Computed values

With GGA-PBEsol, we obtain for tetragonal zircon BiVO4 (space group I4_1/amd, No. 141) a lowest optical phonon frequency at Γ (imaginary shown as negative) of 71.01 1/cm, an orientation-averaged phonon thermal conductivity at 300 K of 2.502 W/(m K), a κ_lat ⊥ c at 300 K of 2.147 W/(m K), a c-axis phonon thermal conductivity κph at T = 300 K of 3.213 W/(m K) and a mean κ_lat of the monoisotopic crystal at T = 300 K of 2.503 W/(m K). In the lab, BiVO4 (C2/c) shows a thermal conductivity of 1.74 W/(m K) (polycrystal, 96% dense, 295 K, laser flash diffusivity with DSC heat capacity).